Within DFT-LDA, TlAl2CSb (No. 99) is found to have a formation energy from the elements of 0.34 eV atom⁻¹.
Within GGA-PBE, Pb4C3Ge (No. 215) is found to have an a of 5.630 Å, a calculated density of 8.724 g/cc, an average nearest-neighbor distance of 2.414 Å, a smallest first-neighbour distance of germanium of 2.613 Å and a longest Ge bond length in the first coordination shell of 2.613 Å.
the indium telluride InTe (No. 12) was studied in PET-OMAD-S+D3(BJ) (machine-learned potential) (remark: doubtful: it relaxed to a cell whose proportions differ from the given one's by over 8%), where its atomic volume equals 27.6 Å^3/atom. As measured, InTe (Fm-3m) has a volume of 29.22 Å³/atom (diffraction).
CdZnSn2Sb4 (I-4) was studied in MACE-MPA-0 (machine-learned potential), where its Hill shear modulus equals 12.95 GPa, its Hill-averaged Young's modulus equals 35.21 GPa, its elastic modulus C11 equals 50.84 GPa, its elastic modulus C12 equals 35.74 GPa, its elastic modulus C13 equals 36.89 GPa and its elastic modulus C33 equals 54.79 GPa.
cubic perovskite LaAlO3 (uniaxial [110] strain of +2%, laterally clamped) was studied in GGA-PBEsol, where its strain energy per atom equals 4.930 meV atom⁻¹ and its applied uniaxial stress (σ > 0 for tension) equals 7.610 GPa.
Within vdW-DF, ordered Na0.75Li0.25Br (No. 215) is found to have a calculated electronic band gap of 4.39 eV.
TaGeSi (Cm) was studied in DFT-LDA, where its atomic volume equals 14.9 Å^3/atom.
Within GGA-PBEsol, the hafnium zirconium nitride HfZr2N3 (No. 71) is found to have a calculated electronic band gap of 0.00 eV.